DFT results

compound, space group, functional, volume [Å³ per atom], experimental value
AgAuSn, F-43m, SevenNet-l3i5 (machine-learned potential), 23.1, -
ordered Cd₀.₂₅Zn₀.₇₅Se₀.₇₅Te₀.₂₅, R3m, PET-OMAD-S (machine-learned potential), 25.1, -
RuRhPtAl₃, Amm2, GGA-PBEsol, 13.4, -
Ag₃Au₃In₂, C2, GGA-PBEsol, 17.8, -
TiNb3Ir4Co4, Imm2, GGA-PBEsol, 13.4, -
HfNbN₂, Pbcm, r²SCAN, 11.1, -
Y3RhIn2Al3, P-62m, GGA-PBEsol, 21.2, -
SrIn2I4, C2/m, GGA-PBEsol, 41.1, -
Cd₄FeOSe₄, I4̄, SevenNet-l3i5 (machine-learned potential), 25.3, -
La₂PbO₅, Pbam, MACE-MPA-0 (machine-learned potential), 14.4, -
SrY₂O₄, Cmcm, r²SCAN, 14.9, SrY2O4 (Pnma): volume = 14.58 Å³/atom (diffraction)
BaYPt₂P₂, P3̄m1, MACE-MPA-0 (machine-learned potential), 21.6, -
YSc₃GeBiTe₂, Pm, GGA-PBEsol, 25.0, -
Ni6SiGe, Fm-3m, r²SCAN, 10.7, -
FeCoRh₂As₄, Cc, GGA-PBEsol, 14.1, -
MnNi₃, P6₃/mmc, MEAM (force field), 11.3, MnNi3 (Pm-3m): volume = 11.60 Å³/atom (diffraction)
CoPd₂PtSe₆, R3̄, PET-OMat-S (machine-learned potential), 20.0, -
CeTeF, P4/nmm, MS-B86bl, 23.0, -
In3AlP4, R-3m, r²SCAN+D4, 19.3, -
ordered Sn₀.₅Si₀.₂₅Ge₀.₂₅O₂, I4̄m2, LDA, 10.8, -
Cs₄IrO₄, C2/m, r²SCAN, 24.9, -
CaSc₄Zn₅, P4/mmm, GGA-PBEsol, 18.9, -
ordered MgGe₀.₅Si₀.₅N₂, Pmn2₁, r²SCAN, 11.1, -
Ca2Ti2SO5, Fmm2, MACE-MPA-0 (machine-learned potential), 14.4, -
YGaAlN₃, Imm2, SevenNet-l3i5+D3(BJ) (machine-learned potential), 13.2, -
Pd₂AsTe, P2₁/c, PET-MAD-S 1.6 (machine-learned potential), 19.8, -
Cu₁₂AlSn₃, P6̄m2, PET-OMat-S (machine-learned potential), 13.9, -
Al₃In₂GaSe₆, Cm, HSE06+D3, 26.8, -
VTeSe4, P-1, r²SCAN+D3(BJ), 24.4, -
Ag₂TlAsS₄, I222, GGA-PBEsol, 22.6, -
La3Y2Sc4Ga6, F222, PET-MAD-S 1.6 (machine-learned potential), 25.2, -
Fe₃Co₄, Fmmm, r²SCAN, 11.3, -